DFT results

PBE run on TaNbP2 [Pmm2, #25], uniaxial strain ε = -0.8% along [010] finished: V/N = 15.9 Å³ per atom
PBE run on SnSi3O8 [Cmmm] finished: V/N = 9.2 Å³ per atom
PBEsol run on Nb4CN3 [P-3m1], +1% uniaxial strain along [0001] finished: V/N = 10.8 Å³ per atom
PBEsol run on ScAlN2 [P4/mmm, #123] finished: V/N = 9.9 Å³ per atom
MACE-MPA-0 (machine-learned potential) run on In2CO [P4/mmm, #123] finished: V/N = 13.7 Å³ per atom
PBE run on NiCu2 [Fm-3m, #225] finished: V/N = 13.8 Å³ per atom
CHGNet 0.3.0 (machine-learned potential) run on antiferroelectric orthorhombic PbHfO3 finished: V/N = 14.3 Å³ per atom [experiment: volume 14.12 Å³/atom (diffraction)]
PET-MAD-S 1.6 (machine-learned potential) run on In5AlN6 [P-4m2] finished: V/N = 14.6 Å³ per atom
PET-OMAD-S+D3(BJ) (machine-learned potential) run on GeSi5N8 [Pm, #6] finished: V/N = 10.6 Å³ per atom
rev-vdW-DF2 run on InGaCl2Br2 [C2/m, #12], ε_biax = -2% in the (100) plane finished: V/N = 26.5 Å³ per atom
LDA run on HfVS3Se [P3m1, #156] finished: V/N = 18.8 Å³ per atom
AM05 run on Ta4Co7Cu [C2/m] finished: V/N = 12.3 Å³ per atom
RPBE run on GePbCSn [P3m1, #156], ε_biax = +3% in the (0001) plane finished: V/N = 27.3 Å³ per atom
GFN1-xTB (tight binding) run on SiGe [Pmma, #51], ε_biax = -2% in the (100) plane finished: V/N = 22.5 Å³ per atom
r2SCAN run on Al3P2As [I-4m2, #119] finished: V/N = 21.2 Å³ per atom
PBEsol run on Ga3PSb2 [P3m1, #156], uniaxial strain ε = +1% along [11-20] finished: V/N = 25.8 Å³ per atom
PBEsol run on ferroelectric LiNbO3 [R3c] finished: V/N = 10.5 Å³ per atom [experiment: volume 10.63 Å³/atom (293 K, diffraction)]
LDA run on Zr3VC4 [Pm-3m, #221], ε_biax = +1% in the (110) plane finished: V/N = 11.7 Å³ per atom
MEAM (force field) run on 10H-SiC [P3m1, #156] finished: V/N = 10.4 Å³ per atom [experiment: volume 10.34 Å³/atom (diffraction)]
r2SCAN run on Na2PtO2 [Immm] finished: V/N = 13.5 Å³ per atom [experiment: volume 13.71 Å³/atom (diffraction)]
PBEsol run on TaNbSe5 [I4mm] finished: V/N = 38.9 Å³ per atom
PBE run on LiMgPt4 [P-6], +3.6% biaxial strain in the (0001) plane finished: V/N = 15.9 Å³ per atom
GFN1-xTB (tight binding) run on W4Se7Te [P3m1], -4.5% biaxial strain in the (0001) plane finished: V/N = 17.4 Å³ per atom
PET-MAD-S 1.6 (machine-learned potential) run on TaWMoN3 [P3m1] finished: V/N = 10.3 Å³ per atom